How well do first-principles methods describe KVP2O7 (P21/c)?

Volume
- calculated, r2SCAN+U: 13.29 Å³/atom
- lab: 13.21 Å³/atom (diffraction)